{"compound": "NaLi2(CO3)2", "space_group": "P-1", "method": "r2SCAN", "volume per atom [Å^3/atom]": 11}
{"compound": "La-Y-Ir-Al compound LaYIr2Al", "space_group": "Imm2", "method": "r2SCAN", "DOS at EF [per eV per atom]": 0.44}
{"compound": "Na2FeCO7P", "space_group": "P21/m", "method": "r²SCAN+U", "total magnetic moment per atom [μB per atom]": 0.0}
{"compound": "bismuth chromium oxide Bi2CrO6", "space_group": "Aea2", "method": "r2SCAN", "E_above_hull [meV per atom]": 24, "crystal binding energy relative to isolated atoms [eV per atom]": 4.35, "D_calc [g/cm^3]": 7.55, "E_form (SOC) [eV per atom]": -1.452}
{"compound": "Ca4Sb2N", "space_group": "I4/mmm", "method": "r²SCAN+rVV10", "theoretical E_gap [eV]": 0.0}
{"compound": "C10H16Br3HgN", "space_group": "P-1", "method": "r²SCAN+rVV10", "N-site Vzz [×10²¹ V/m²]": 0.108, "EFG asymmetry parameter η at the N site": 0.11, "magnitude of e²qQ/h at the N site [MHz]": 0.053, "highest NQR transition frequency for N [MHz]": 0.042}
{"compound": "Sc-Ru-Ga compound Sc3Ru4Ga", "space_group": "P4/mmm", "method": "r2SCAN", "interband contribution to ε2 at 3 eV": 13, "interband contribution to ε2 at 5 eV": 13}
{"compound": "Sc-Fe-Al compound Sc4Fe3Al16", "space_group": "P4/mmm", "method": "r2SCAN", "volume per atom [Å^3/atom]": 16}
{"compound": "Y4SnGeSe2", "space_group": "I-4m2", "method": "r²SCAN+rVV10", "formation energy from the elements [eV per atom]": -1.6}
{"compound": "C6H8Br2HgN2", "space_group": "P-1", "method": "r²SCAN+rVV10", "theoretical dE_g^dir/d ln V [eV]": 1.04, "K [GPa]": 11.8}
{"compound": "Nb-W-Mo compound Nb3WMo8", "space_group": "Immm", "method": "r2SCAN", "Bader volume averaged over Nb sites [Å3]": 14.5, "Bader volume averaged over W sites [Å3]": 17.9, "Bader volume averaged over Mo sites [Å3]": 16.6}
{"compound": "PdNpCl6", "space_group": "C2/m", "method": "HSE06", "theoretical E_gap [eV]": 2.6}
{"compound": "Ni-Pt-Cu compound NiPt4Cu3", "space_group": "I4/mmm", "method": "r2SCAN", "volume per atom [Å^3/atom]": 13}
{"compound": "TiLaSiO5", "space_group": "C2/c", "method": "r²SCAN+U", "Bader volume averaged over La sites [Å3]": 18.0, "Bader volume averaged over Ti sites [Å3]": 8.3, "Bader volume averaged over Si sites [Å3]": 2.8, "Bader volume averaged over O sites [Å3]": 14.1}
{"compound": "In3SnI5", "space_group": "C2/c", "method": "r²SCAN+rVV10", "theoretical min. direct gap (incl. SOC) [eV]": 2.01}
{"compound": "NbNiB", "space_group": "C2/m", "method": "r2SCAN", "volume per atom [Å^3/atom]": 11, "expt.": "NbNiB (Cmcm): volume = 11.41 Å³/atom (diffraction)"}